Task: estimate the HSE result for trigonal Zn₄S₃O (P3m1) (-2% biaxial strain in the (0001) plane).
Answer: calculated band gap Eg 1.81 eV

Task: estimate the GGA-PBEsol result for a sheet of TiSnSe4 (+1.5% biaxial strain in its plane).
Answer: electron work function 5.91 eV

Q: What does PET-OMat-S (machine-learned potential) give for hexagonal NiAg (P6̄m2)?
A: The GH is 51.14 GPa, the aggregate Young's modulus Y (VRH) is 135.6 GPa, the elastic tensor component C11 is 214.1 GPa, the elastic tensor component C12 is 105.7 GPa, the elastic tensor component C13 is 76.07 GPa and the elastic tensor component C33 is 227.0 GPa.

Q: What does r²SCAN give for Mn3Co6In2Sb (P-3m1)?
A: The largest atomic spin magnetic moment is 3.480 μB.

Task: estimate the PET-OMat-S (machine-learned potential) result for orthorhombic RuCoNiSi₆ (Imm2) (remark: without LO-TO splitting).
Answer: highest optical phonon frequency at Γ 363 cm⁻¹

Task: estimate the GGA-PBEsol result for PbZnS2 (P3m1).
Answer: lattice parameter along the a axis 3.821 Å, unit-cell parameter c 19.32 Å, density 6.867 g cm⁻³ and mean NN distance 2.668 Å

Q: What does GGA-PBEsol give for MnP-type NiSi (+1% biaxial strain in the (001) plane)?
A: The cell volume per atom is 11.9 Å³ per atom.
Experiment gives unstrained NiSi (Pnma) a volume of 12.09 Å³/atom (diffraction).

Task: estimate the GGA-PBEsol result for beta-Li₃N (P6₃/mmc).
Answer: density 1.716 g cm⁻³, mean NN distance 2.042 Å, lattice parameter along the a axis 3.524 Å, unit-cell parameter c 6.270 Å and mean distance between the nitrogen site and the 11 closest atoms 2.185 Å
When it is measured, a = 3.562, c = 6.336 Å (293 K, powder X-ray diffraction). When Li3N (hexagonal, P6/mmm) is measured, the density is 1.27 g/cm³ (298 K).

Task: estimate the GLLB-SC result for Suzuki phase Li₆MgF₈ (+2% biaxial strain in the (110) plane).
Answer: calculated band gap Eg 14.10 eV

Task: estimate the rev-vdW-DF2 result for rhombohedral GeS (R3m) (-3% biaxial strain in the (0001) plane, other dimensions held).
Answer: mean NN distance 2.523 Å, minimum distance from Ge to its nearest neighbors 2.523 Å and distance from Ge to its farthest first-shell neighbor 2.523 Å

Q: What does GGA-PBE give for CuAu-ordered AlInAs₂ (+2.4% biaxial strain in the (001) plane)?
A: The harmonic average of the effective mass of holes over crystal directions is 0.112 mₑ, the strain energy per atom is 8.066 meV/atom and the mean in-plane stress σ∥ (positive = tensile) is 1.956 GPa.

Q: What does r²SCAN give for trigonal In₂AlP₂As (P3m1)?
A: The formation energy per atom is -0.45 eV/atom.

Q: What does DFT-LDA give for monoclinic V₂TaTiC₄ (P2/c)?
A: The electronic density of states near the Fermi level (within about 0.4 eV) is 0.430 states/eV per atom.

Q: What does PW91 give for CrSi2 (Fm-3m)?
A: The lowest optical phonon frequency at Γ (imaginary shown as negative) is 239.8 cm⁻¹.

Task: estimate the GGA-PBEsol result for MgPbO3 (R3c).
Answer: density 7.661 g cm⁻³, mean NN distance 2.076 Å, lattice parameter along the a axis 5.407 Å, unit-cell parameter c 14.36 Å and mean distance between the lead site and the 6 closest atoms 2.207 Å

Q: What does AM05 give for tetragonal LaSiGeTaO₈ (I4̄m2) (remark: doubtful)?
A: The harmonic average of the effective mass of holes over crystal directions is 0.999 mₑ.